Computed values

TiW4C5 (P-6m2) was studied in r²SCAN, where its atomic volume equals 10.3 Å³/atom. Within HSE, Zr3N4 (Pnma) is found to have a calculated minimum direct band gap of 1.98 eV. Experimentally, Zr3N4 (cubic (c-Zr3N4), I-43d) has a band gap of 1.6 eV. The (101) surface of InCl (P4/nmm) was studied in r2SCAN+rVV10, where its surface energy per unit area equals 0.23 J/m^2. ThNiGe (P63/mmc) was studied in r²SCAN, where its G-modulus equals 44 GPa and its Young modulus equals 117 GPa. Within r2SCAN+rVV10, post-aragonite SrCO3 is found to have an atomic volume of 11.4 Å³/atom. Experiment gives SrCO3 (Pnma) a volume of 12.76 Å³/atom (diffraction). MgV2F12 (R-3) was studied in r2SCAN+U+rVV10, where its volumetric mass density equals 3.28 g cm⁻³ and its energy relative to the most stable decomposition products equals -24 meV per atom. BaHfGe3O9 (P321) was studied in r²SCAN, where its atomic volume equals 14.8 Å³/atom. Rb8WMo8Sb6TeO48 (C2) was studied in r²SCAN, where its net magnetization equals 0.00 μB/atom. Within r²SCAN, ZnV7O16 (Pm) is found to have a formation energy of -2.50 eV atom⁻¹. The (001) facet of ZrCo2Si2 (P4/nmm) (NM calculation) was studied in r²SCAN, where its surface energy per unit area equals 2.51 J/m^2. Within r²SCAN, the (001) facet of YRuSi (P4/nmm) is found to have a workfunction of 2.65 eV. Within r²SCAN, Mn2RuIr3 (P4/mmm) is found to have a net magnetization of 0.00 μB/atom.